crystal  symmetry  case  functional  remark  result  expt.
Ni₃Ru₄Rh  P2/m  -  DFT-r2SCAN  -  lattice constant a 4.497 Å; lattice constant b 2.628 Å; lattice constant c 8.631 Å; density 11.27 g/cm³; mean distance to the nearest neighbour 2.581 Å; β of the conventional cell 99.30 °  -
Cr₂N  Pbcn  -  DFT-PBEsol  -  density of states within about 0.4 eV of the Fermi level 1.103 states/eV per atom; shear modulus (Hill average) 139.5 GPa; Young's modulus (Hill average) 364.1 GPa; Poisson's ratio (Hill average) 0.305; longitudinal speed of sound in a polycrystal 8.411 km/s; transverse speed of sound in a polycrystal 4.457 km/s  Cr2N (hexagonal, P-31m): Young's modulus 313.8 GPa
MnSmGe  P4/nmm  -  PET-OMat-S (machine-learned potential)  -  volume 20.0 Å³ per atom  -
Cu2CdSnS2Se2  C2  -  rMS-RPBEl  doubtful: it includes the strain energy of another functional's geometry  energy relative to the Fmm2 order 1.386 meV/atom  -
ZnWO4  P2/c  +2% biaxial strain in the (010) plane  DFT-HSE06  -  volume 11.3 Å³ per atom  unstrained ZnWO4 (P2/c): volume 11.03 Å³/atom (diffraction)
ZnCdGe2P2As2  C2  +4.5% shear strain between [010] and [100]  DFT-PBEsol  -  calculated smallest direct gap 0.280 eV  -
MgPd5Al4  P4/mmm  -  SevenNet-0 (machine-learned potential)  -  elastic constant C44 43.55 GPa; Poisson's ratio (Hill average) 0.404; longitudinal speed of sound in a polycrystal 4.894 km/s; transverse speed of sound in a polycrystal 1.965 km/s; elastic Debye temperature 268.9 K  -
MnP-type MoAs  -  +2% biaxial strain in (001), no Poisson relaxation  DFT-r2SCAN  -  calculated band gap 0.00 eV  -
WC-type MoC  -  -  WC  -  volume 10.2 Å³ per atom  -
Ba3CoV2O9  P-3m1  -  PET-OMat-S (machine-learned potential)  -  bulk modulus 127 GPa  -
PdTiGe  P6̄2m  -1% [11̄00] uniaxial strain  DFT-HSE06  -  calculated band gap 0.00 eV  -
Mo₂TiS₈  C2/m  -  DFT-HSE06  doubtful: it includes the strain energy of another functional's geometry  formation energy -0.40 eV per atom  -